monoclinic cobaltous chloride (CoCl2) (C2/m), in the MnCl2 lattice
functional: rev-vdW-DF2
largest spin moment on one atom: 2.464 μB
measured: unstrained CoCl2 (rhombohedral, R-3m): ordered moment = 3.1 μB (for Co, neutron diffraction)

NiSe (P4/nmm), on the lattice of CuSe
functional: r²SCAN+rVV10
mean distance to the nearest neighbour: 2.327 Å
mean distance from the Ni site to its 8 nearest neighbours: 2.487 Å

rhombohedral As6 Ga3 In4 P1 (R3m), uniaxial ε_[0001] = -1.5%, ε⊥ = 0
functional: PBEsol
remark: doubtful: the gap is so narrow that the bands may be crossed or inverted
calculated smallest direct gap: 0.017 eV

monoclinic Mg1 Pb2 Te4 Zn1 (Pm), pressurized to 3 GPa
functional: PBEsol
volume: 27.2 Å³ per atom

monoclinic Al2 Ni1 Zn1 Zr2 (C2/m), -3% isotropic strain within the (001) plane
functional: PBEsol
density of states within about 0.2 eV of the Fermi level: 0.640 states/eV per atom
energy relative to the unstrained cell: 20.82 meV/atom
mean in-plane stress, positive in tension: -7.339 GPa

Ge2 In1 S5 Sb1, nanosheet, biaxially strained in plane by +1.2%
functional: MACE-MPA-0 (machine-learned potential)
energy relative to the unstrained cell: 1.915 meV/atom
mean in-plane stress, positive in tension: 1.742 N/m

orthorhombic Pd1 Sr1 (Cmcm)
functional: LDA
density of states within about 0.2 eV of the Fermi level: 0.288 states/eV per atom

tetragonal Al2 Co1 Ni1 (P4/mmm), pressurized to 3 GPa
functional: PBEsol
change in volume: -1.581 %

orthorhombic Co1 Mn1 Pt2 (Pmmm)
functional: PBEsol
formation energy: -0.22 eV per atom

rhombohedral gallium sesquitelluride (Ga2Te3) (R-3m)
functional: LDA
density of states within about 0.2 eV of the Fermi level: 0.368 states/eV per atom

chalcopyrite CGSe, pressurized to 6 GPa
functional: HSE06
calculated band gap: 1.63 eV
measured: CuGaSe2 (I-42d) at ambient pressure: band gap = 1.68 eV (bulk)

NaCl-type stannous sulfide
functional: r²SCAN+SOC
volume: 24.4 Å³ per atom
measured: volume = 24.39 Å³/atom (diffraction)